Q: What does r2SCAN meta-GGA give for triclinic BiSmB2O6 in P-1?
A: The cell volume per atom is 12 Å³ per atom.

Task: estimate the GGA-PBEsol result for rhombohedral BiCdSrH in R-3m.
Answer: cell volume per atom 25 Å³ per atom

Task: estimate the r2SCAN meta-GGA result for LiNiZrN2 in P3m1.
Answer: cell volume per atom 10 Å³ per atom

Task: estimate the r2SCAN+rVV10 result for triclinic LiBr3·2H2O in P1.
Answer: cell volume per atom 17 Å³ per atom

Task: estimate the r2SCAN+rVV10 result for hexagonal Ba3CN3 in P6_3/m.
Answer: cell volume per atom 21 Å³ per atom

Q: What does rev-vdW-DF2 give for monoclinic ZrPI in C2/m?
A: The cell volume per atom is 27 Å³ per atom.

Task: estimate the r2SCAN meta-GGA result for cubic GaLi in Pm-3m.
Answer: cell volume per atom 15 Å³ per atom
In the lab, GaLi (Fd-3m) shows a volume of 14.54 Å³/atom (diffraction).

Q: What does r2SCAN+rVV10 give for orthorhombic SnTiSrBaO6 in Pmm2?
A: The cell volume per atom is 13 Å³ per atom.

Q: What does r2SCAN+rVV10 give for tetragonal SrRaSb in I4/mmm?
A: The cell volume per atom is 42 Å³ per atom.

Task: estimate the r2SCAN+D4 result for tetragonal ZnLa2O2I4 in P-4m2.
Answer: cell volume per atom 30 Å³ per atom

Q: What does r2SCAN+rVV10 give for K3H in Cmcm?
A: The cell volume per atom is 50 Å³ per atom.

Task: estimate the r2SCAN+rVV10 result for orthorhombic SnIrAs in Pmn2_1.
Answer: cell volume per atom 19 Å³ per atom

Q: What does HSE06 hybrid DFT give for YGeSbO6 in P312?
A: The cell volume per atom is 12 Å³ per atom.

Task: estimate the r2SCAN+rVV10 result for monoclinic MoHfO4 in C2/m (ISPIN = 1).
Answer: cell volume per atom 11 Å³ per atom

Task: estimate the r2SCAN+rVV10 result for tetragonal SrSbSeF in P4/nmm.
Answer: cell volume per atom 24 Å³ per atom

Q: What does r2SCAN meta-GGA give for monoclinic K2CN2 in C2/m?
A: The cell volume per atom is 18 Å³ per atom.

Task: estimate the r2SCAN meta-GGA result for GaAlN2 in P3m1.
Answer: cell volume per atom 11 Å³ per atom

Q: What does r2SCAN meta-GGA give for cubic RhTbH2 in Fm-3m?
A: The cell volume per atom is 12 Å³ per atom.

Q: What does r2SCAN meta-GGA give for LuAu2In in Fm-3m?
A: The cell volume per atom is 20 Å³ per atom.
In experiments on it, the volume is 19.84 Å³/atom (diffraction).

Q: What does r2SCAN meta-GGA give for rhombohedral CdPbF6 in R-3?
A: The cell volume per atom is 16 Å³ per atom.

Q: What does r2SCAN meta-GGA give for NiAsS in P213?
A: The cell volume per atom is 15 Å³ per atom.
Measurements on it find a volume of 15.28 Å³/atom (diffraction).

Q: What does r2SCAN+rVV10 give for orthorhombic SbOF3 in Cmc2_1?
A: The cell volume per atom is 13 Å³ per atom.

Q: What does GGA-PBEsol give for hexagonal GaZnCa in P6_3/mmc?
A: The cell volume per atom is 20 Å³ per atom.

Task: estimate the r2SCAN+rVV10 result for tetragonal MgNaSb in P4/nmm.
Answer: cell volume per atom 27 Å³ per atom
Measurements on it find a volume of 27.57 Å³/atom (diffraction).